Calculated properties

We ran DFT-PBE on a (110)-cut slab of Li2GaPTe (thickness ≈ 10 Å, indices referred to the ordered cell, Na substituted for the outermost Li) and found that its workfunction is 2.3 eV.

When a ScVSi2(010) slab in Pmc21 (15.1 Å thick film) is calculated with DFT (LDA), the workfunction is 3.4 eV.

When the (100) surface of ZrTiGeSi3 in C2 (4.4 Å film) is calculated with DFT-PBE, the workfunction is 4.0 eV.

When a HfWCN(11-20) slab in P3m1 (7.4 Å thick film) is calculated with DFT-PBEsol, the workfunction is 4.2 eV.

When a Ni3IrGe2Si2(100) slab in I4mm (4.6 Å thick film) is calculated with DFT-r2SCAN, the workfunction is 4.9 eV.

We ran DFT (LDA) on a Ge3C(11-20) slab in P3m1 (3.6 Å thick film) and found that its workfunction is 4.3 eV.

We ran DFT-PBEsol on a TiTaSi4(010) slab in Amm2 (5.3 Å thick film) and found that its workfunction is 4.7 eV.

We ran DFT-PBEsol on a (110)-cut slab of RuRhAl2 (ca. 10 Å thick) and found that its workfunction is 4.8 eV.

We ran DFT-PBEsol on a CaGa2(10-10) slab in P63/mmc (3.8 Å thick film) and found that its workfunction is 3.4 eV.

When the neutral chromium vacancy in a sheet of CrSiTe3 (supercell size: 30 atoms) is calculated with DFT-PBE, the workfunction is 5.1 eV.

We ran DFT-r2SCAN on a CaPd2As2(100) slab in I4/mmm (8.6 Å thick film) and found that its workfunction is 4.1 eV.

When a Li2AgPd(110) slab in Fm-3m (8.4 Å thick film) is calculated with DFT (LDA), the workfunction is 3.9 eV.

In the lab, Al (fcc, Fm-3m) shows a work function of 4.2 eV (photoelectric). When a hexagonal close-packed Al(10-10) slab (4.9 Å thick film) is calculated with DFT-PBEsol, the workfunction is 4.4 eV.

When a NbWO4(100) slab in Cmmm (7.0 Å thick film) is calculated with DFT-PBE, the workfunction is 5.1 eV.

We ran DFT-PBE on a TaNbW3(110) slab in I4mm (9.1 Å thick film) and found that its workfunction is 4.6 eV.

When a W3Mo(0001) slab in R-3m (4.6 Å thick film) is calculated with DFT-PBE (remark: doubtful), the workfunction is 4.0 eV.

We ran DFT-r2SCAN on the (010) surface of WMoO4 in Cmmm (3.5 Å film) and found that its workfunction is 5.6 eV.

When a MgCdZn2O4(010) slab in Amm2 (11.8 Å thick film) is calculated with PBE+D3, the workfunction is 5.5 eV.

We ran DFT-PBEsol on the (110) surface of LaLuN2 in P4/mmm (7.5 Å film) and found that its workfunction is 2.3 eV.

We ran DFT-PBEsol on a LiCo2GaO4(010) slab in C2/m (4.2 Å thick film) and found that its workfunction is 4.2 eV.

In the lab, Cu (Fm-3m) shows a work function of 4.48 eV (clean surface). When a dhcp Cu(0001) slab (14.5 Å thick film) is calculated with DFT-PBEsol (remark: doubtful: the k-mesh, or the interpolation on it, may be too coarse), the workfunction is 5.0 eV.

When the (001) surface of CuSe2 in Pa-3 (6.0 Å film) is calculated with DFT (LDA), the workfunction is 5.3 eV.

We ran DFT-PBEsol on a TaNbC2(11-20) slab in P-6m2 (6.1 Å thick film) and found that its workfunction is 3.8 eV.

Experiment gives the (001) surface of TaC (Fm-3m) a work function of 4.3 eV ((001) face, experiment quoted from Aizawa). We ran revPBE on a cubic TaC(001) slab (8.9 Å thick film) and found that its workfunction is 3.4 eV.

We ran DFT-r2SCAN on a MoSi(001) slab in P213 (9.8 Å thick film) and found that its workfunction is 4.1 eV.

As measured, MoN (phase not stated) has a work function of 5.33 eV (capacitor top electrode material). We ran DFT-PBEsol on the (11-20) surface of MoN in P63/mmc (5.7 Å film) and found that its workfunction is 4.2 eV.

Experiment gives TiN (Fm-3m) a work function of 3.75 eV. When a TiN(001) slab (6.4 Å thick film) is calculated with DFT-PBE, the workfunction is 2.9 eV.

When a NaCl-type LaAs(001) slab (15.3 Å thick film) is calculated with DFT-PBEsol, the workfunction is 3.8 eV.

We ran DFT-PBEsol on a PtCoAl(100) slab in I4mm (5.5 Å thick film) and found that its workfunction is 4.6 eV.

When ZrAl3 (phase not stated) is measured, the work function is 3.31 eV (1400 K, approximate). When the (100) surface of D023 ZrAl3 in I4/mmm (6.0 Å film) is calculated with DFT-PBE, the workfunction is 4.3 eV.

We ran DFT-r2SCAN on a Ni3Te2(010) slab in P21/m (3.8 Å thick film) (remark: doubtful: the reference from which the result counts may be unsound) and found that its workfunction is 4.8 eV.

We ran WC on a two-dimensional structure of GeSb2Se2Te2 in R3m (2 monolayers) (remark: doubtful) and found that its workfunction is 5.9 eV.